DFT results

crystal; space group; case; method; remark; result; experiment
ordered GaP0.5Sb0.5(110) slab; I-42d; d_slab = 16.3 Å; r2SCAN; -; calculated band gap 1.06 eV; -
CaFeOSe; Pnma; Fe_i^×, calculated in a cell of 32 atoms; DD-r2SCANH; -; "calculated largest E_g near the Fermi energy 0.945 eV; calculated gap between the highest occupied and lowest unoccupied levels 0.945 eV; net spin magnetic moment per cell 2 Bohr magnetons; largest local magnetic moment (spin contribution) 3.394 Bohr magnetons"; undoped CaFeOSe (orthorhombic layered, corner-shared FeSe2O2 tetrahedra, Pnma): band gap = 1.83 eV (single crystal, 300 K, single-crystal optical absorption)
Ti3Fe2Pd; -; (110) thin film, thickness: approx. 8 Å, indexing: ordered cell, substitution: Co for outermost Fe; r2SCAN; -; E_vac − E_F 4.18 eV; -
arsenic monosulfide; P2_12_12_1; Se_S (site 1 of 2), 1-in-16 replacement; rVV10; -; energy of substitution 0.29 eV; -
Ba3UFeSe6; R-3c; In substituting for Fe, 1 in 4; PBEsol; not the ground state; "lattice constant a 12.38 angstrom; c-axis length 13.76 angstrom; average nearest-neighbor distance at the 6-coordinate dopant site 2.733 angstrom; relative change in volume per atom 1.858 %"; -
ordered HgS0.4Se0.4Te0.2; I-4m2; -; PBEsol; -; cell volume per atom 28.6 Å3/atom; -
SbSeO; C2; sheet, 2 layers; rev-vdW-DF2; -; electron affinity 3.98 eV; -
φ-AgIn2; I4/mcm; Lu_In, 1-in-16 replacement; PET-MAD-S 1.6 (machine-learned potential); -; energy of substitution -1.08 eV; -
Ca2LaSe3; P-3m1; Br substituting for Se (next to 3 Ca and 3 La), 1 in 12; PBEsol; -; electronic DOS in a window of about ±0.4 eV centered on the Fermi energy 0.314 states/eV per atom; -
Ti2PdZn(100) slab; I4/mmm; d_slab = 5.8 Å; r2SCAN; -; E_vac − E_F 3.98 eV; -
IrPTe(001) slab; Pbca; d_slab = 6.1 Å; LDA; -; valence band maximum below the vacuum level 5.15 eV; -
Te4O9; R-3; -; HSE06; -; "calculated largest E_g near the Fermi energy 3.548 eV; calculated gap between the highest occupied and lowest unoccupied levels 3.548 eV"; -
Cs2HfCl4Br2; C2/m; -; r2SCAN+SOC; doubtful: it includes the strain energy of another functional's geometry; enthalpy of formation -2.22 eV atom⁻¹; -
Mn2Cl2BrI; Cm; Cu substituting for Mn (next to 3 Br and 3 Cl), 1 in 8; LDA; doubtful: it includes the strain energy of another functional's geometry; energy of substitution 0.76 eV; -
ordered Mg0.5Cd0.25Hg0.25Se; I-42m; -; HSE06; -; "calculated largest E_g near the Fermi energy 1.958 eV; calculated gap between the highest occupied and lowest unoccupied levels 1.958 eV"; -
Fe3CoNi3; R3m; (11-20) surface, 4.9 Å film; MACE-MPA-0 (machine-learned potential); -; surface energy 2.34 J/m^2; -
Sr2AlGeAs; P21/m; -; r2SCAN; -; effective mass of electrons 0.41 mₑ; -
VNi2Ga(100) slab; I4/mmm; d_slab = 7.8 Å; LDA; -; E_vac − E_F 4.84 eV; -
ordered Sr0.5Ca0.5AuGa(11-20) slab; P-3m1; d_slab = 6.8 Å; HISS; doubtful: it includes the strain energy of another functional's geometry; surface energy 1.01 J/m^2; -
KCN4HO5; Cc; V_N^× (site 3 of 4), 24-atom cell, μ_i = μ_i(pure element); LAK; doubtful: it includes the strain energy of another functional's geometry; formation energy E_f 1.84 eV; -
NbPo2H; R3m; 2D sheet, number of layers: 3; r2SCAN+D3(BJ); -; cleaving energy 0.48 J/m^2; -
Zr6MoAg; C2/m; -; PET-OMat-S (machine-learned potential); without LO-TO splitting; highest optical phonon frequency at Γ 180 cm⁻¹; -
Y2CuSe; R-3m; -; r2SCAN; -; "lattice constant a 3.940 angstrom; c-axis length 21.25 angstrom"; -
ordered Cd0.4Hg0.4Zn0.2S(100) slab; I-4m2; d_slab = 8.1 Å; HSE06; -; valence band maximum below the vacuum level 6.30 eV; -
LaRh2P2; Cmme; Y substituting for La, 1 in 6; HSE06; -; electronic DOS in a window of about ±0.4 eV centered on the Fermi energy 0.315 states/eV per atom; -
YScAg4; Cmmm; (100) surface, 10.2 Å film; PBEsol; -; electronic DOS in a window of about ±0.2 eV centered on the Fermi energy 0.604 states/eV per atom; -
Au3Ag2In; P-6m2; -; PBEsol; -; enthalpy of formation 0.01 eV atom⁻¹; -
A15 niobium-germanium; Pm-3n; -; LDA; -; electronic DOS in a window of about ±0.4 eV centered on the Fermi energy 1.117 states/eV per atom; -
CdSnZn2Te4; C2/m; -; r2SCAN; -; "lattice constant a 14.07 angstrom; lattice parameter b 4.217 angstrom; c-axis length 7.263 angstrom; D_calc 6.826 g/cc; avg. NN distance r_NN 2.918 angstrom; angle β between the conventional lattice vectors a and c 100.0 °"; -
La5Ir2Sn; Fmmm; Bi_Sn, 1-in-4 replacement; MGGAC; -; electronic DOS in a window of about ±0.4 eV centered on the Fermi energy 0.939 states/eV per atom; -
InBi2Se4; R-3m; -; LDA+SOC; -; enthalpy of formation -0.32 eV atom⁻¹; -
HfNiSi2; P4/nmm; Zn_Ni, 1-in-8 replacement; HSE06; -; electronic DOS in a window of about ±0.4 eV centered on the Fermi energy 0.411 states/eV per atom; -